First-principles data

With TM, we obtain for WSn2S4Se2 in C2/m, monoclinic a calculated electronic band gap of 0.0 eV.

With MS0, we obtain for Ti6In2O in Fm-3m, cubic (remark: doubtful: it includes the strain energy of another functional's geometry) a heat of formation of -0.8 eV atom⁻¹.

Calculations on triclinic CuWO4 (ε_[001] = +2%, uniaxial) with r2SCAN yield a first-shell Cu bond distance (max.) of 2.005 angstrom and an average transverse strain of -0.388 %.

Calculations on Ti2TaGe3 in Cmmm with PET-MAD-S 1.6 (machine-learned potential) yield a softest optical mode frequency at q = 0 (negative if unstable) of 46.98 cm-1.

With optB86b-vdW, we obtain for Pb3MgS4 in P4/mmm, tetragonal (ε_biax = +2% in the (001) plane) an electron effective mass m* of 0.17 m_e.

With r2SCAN, we obtain for BaLa2Mn2O7 in Cmcm a total magnetic moment per atom of 0.7 μB per atom.

With r2SCAN, we obtain for HfPd7 in Fm-3m, cubic (under 1.5 GPa) a lattice constant a of 7.877 angstrom, a volumetric mass density of 12.55 g/cm3, a mean distance to the closest neighbouring atom of 2.785 angstrom, a shortest Hf–neighbor distance in the first coordination shell of 2.785 angstrom, a first-shell Hf bond distance (max.) of 2.785 angstrom and a dilatation ΔV/V of -0.777 %.

With r2SCAN, we obtain for CdTa2Mo in P4/mmm (on the lattice of CdZr2Mo) a calculated electronic band gap of 0.0 eV.

Calculations on YSc2AlN4 in C2/m with PBEsol (remark: doubtful: the gap is so narrow that the bands may be inverted) yield an electron effective mass m* of 0.26 m_e.

Calculations on Ca2Au2Ga3Al in Cm, monoclinic (ε_[100] = +2.4%, uniaxial) with r2SCAN yield a DOS near E_F (about ±0.2 eV) of 0.277 states/eV per atom, a strain energy E_s of 3.822 meV/atom and an applied uniaxial stress (σ > 0 for tension) of 2.710 GPa.

Calculations on Ta4Co7Ag in R-3m, rhombohedral with r2SCAN+rVV10 yield a DOS near E_F (about ±0.4 eV) of 1.060 states/eV per atom, a spin polarization P close to the Fermi level of -1.94 % and a maximum atom-resolved spin moment of 1.635 μB.

Calculations on fcc Fe in Fm-3m, cubic (ε_[110] = -0.5%, uniaxial) with MS-B86bl yield a volume of 12 Å^3/atom. Measurements on unstrained Fe (Fm-3m) find a volume of 11.58 Å³/atom (diffraction).

With PBEsol, we obtain for ZrSnPtTe6 in Cm, monoclinic (cell parameters taken from TiSnPtTe6) a DOS near E_F (about ±0.2 eV) of 0.371 states/eV per atom.

Calculations on Nb2RhCu3Al2 in P3m1, trigonal with PET-OMat-S (machine-learned potential) yield a volume of 15 Å^3/atom.

With r2SCAN, we obtain for Mg2Cd5Te7 in R3m, rhombohedral ((0001) plane strained biaxially by +2.25%, remaining dimensions unchanged) an orientationally averaged effective hole mass (harmonic average) of 0.313 m_e, a strain energy E_s of 9.154 meV/atom and a mean biaxial stress (tension positive) of 1.907 GPa.

Calculations on Ta3TiC2Pb2 in P3m1, trigonal (cell parameters taken from Ta3TiC2Ge2) with PBEsol yield a C33 of 496.6 GPa, a C44 of 202.7 GPa, a ν_VRH of 0.308, a polycrystalline P-wave velocity of 5.686 km s⁻¹, a transverse wave speed c_T in a polycrystalline solid of 2.993 km s⁻¹ and a θ_D^el of 416.5 K.

Calculations on InTe2 in C2/m, monoclinic with HSE06 (remark: doubtful: it includes the strain energy of another functional's geometry) yield a heat of formation of -0.2 eV atom⁻¹.

With HSE06, we obtain for UAu2 in P6/mmm, hexagonal (remark: not the ground state; doubtful: it relaxed to a cell whose proportions differ from the given one's by over 8%) a softest optical mode frequency at q = 0 (negative if unstable) of 70.21 cm-1.

Calculations on a two-dimensional (2D) nanosheet of PbI2 with rSCAN yield a valence band maximum below the vacuum level of 6.7 eV.

Calculations on NiCu in C2 with WC (remark: doubtful) yield a spin polarization P close to the Fermi level of -33.63 %.

Calculations on Ti4N3SO in Cm (+1.6% biaxial strain in the (001) plane) with r2SCAN yield a first-shell N bond distance (max.) of 2.248 angstrom and a strain along the (001) plane normal of -0.902 %.

With rMGGAC, we obtain for NbCo2Si in Fm-3m, cubic a DOS near E_F (about ±0.2 eV) of 0.325 states/eV per atom, a ⟨v_F⟩ of 4.523 10⁵ m/s, a spin polarization P close to the Fermi level of 84.63 % and a maximum atom-resolved spin moment of 1.465 μB.

Calculations on LaAuSe2 in Pc, monoclinic with PBEsol yield an electron effective mass m* of 0.58 m_e.

Calculations on NaLaTi2O6 in P4/mmm, tetragonal (uniaxial strain ∥ [110]: +1.6%, transverse dimensions constant) with MACE-MPA-0 (machine-learned potential) yield a strain energy E_s of 2.940 meV/atom and an applied uniaxial stress (σ > 0 for tension) of 4.848 GPa.

Calculations on CoPt4Fe3 in I4/mmm, tetragonal with r2SCAN (remark: not the ground state; doubtful: the cells may be in different spin or electronic states, so their differences needn't come from the stated change) yield a volume of 14 Å^3/atom.

Calculations on Cd2PtO4 in Cmmm with BEEF-vdW (remark: doubtful) yield an orientationally averaged effective hole mass (harmonic average) of 1.136 m_e.

Calculations on Al2Se3 in I4_1md, tetragonal with HSE06 yield a calculated electronic band gap of 3.6 eV. In the lab, Al2Se3 (wurtzite, P63mc) shows a band gap of 3.1 eV (298 K).

With HSE06, we obtain for LuNiGa5 in P4/mmm, tetragonal a compression modulus of 88 GPa.

Calculations on Ca2HfNbSe6 in P4/mmm, tetragonal with MACE-MPA-0 (machine-learned potential) yield a softest optical mode frequency at q = 0 (negative if unstable) of -99.33 cm-1.

With WC, we obtain for rutile HfO2 in P42/mnm a C33 of 485.1 GPa, a C44 of 105.0 GPa and a ν_VRH of 0.305. Measurements on HfO2 (phase not stated) find a Poisson's ratio of 0.25 (bulk value).

With PBEsol, we obtain for CrFeH in Pmma (remark: without LO-TO splitting) a highest optical phonon frequency at Γ of 1378 cm-1.

With r2SCAN+SOC, we obtain for Ta2GaC in P6_3/mmc, hexagonal (under 15 GPa) a calculated electronic band gap of 0.0 eV.